ZnSiSe₃, 2D slab by MACE-MPA-0 (machine-learned potential) -> E_form -0.3 eV per atom
Sr3Co2O5Cl2 (I4/mmm), -2% biaxial strain in the (001) plane by MACE-MPA-0 (machine-learned potential) (remark: doubtful: it relaxed to a cell whose proportions differ from the given one's by over 8%) -> E_strain 5.085 meV/atom, average in-plane stress (tensile positive) -2.596 GPa
CdO (Fm-3m) by SevenNet-l3i5 (machine-learned potential) -> arithmetic mean of the Voigt and Reuss shear moduli 41.89 GPa, modulus of elasticity (Hill average) 113.2 GPa, elastic stiffness c11 178.4 GPa, elastic stiffness c12 100.8 GPa, elastic stiffness c44 44.08 GPa, VRH Poisson's ratio 0.351
Sr2RuFeO6 (P4/mmm), +1.5% uniaxial strain along [110] by MACE-MPA-0 (machine-learned potential) -> E_strain 1.516 meV/atom, tension-positive uniaxial stress 2.522 GPa
Au2In (P63/mmc) by r²SCAN -> average DOS within approximately ±0.2 eV of the Fermi level 0.233 states/eV per atom
BeHgZn6S8 (P3m1) by PET-MAD-S 1.6 (machine-learned potential) (remark: without LO-TO splitting) -> top zone-centre optical mode 612 cm^-1
orthorhombic MgGeO₂ (Cmc2₁, orthorhombic), under uniaxial strain of +1.5% in the [010] direction, other dimensions fixed by LDA -> hole effective mass mh* harmonically averaged over directions 1.002 m₀
trigonal TiO₂ (P3₂21, trigonal) by SevenNet-0 (machine-learned potential) -> atomic volume 20 Å3/atom [observed: TiO2 (P42/mnm): volume = 10.41 Å³/atom (diffraction)]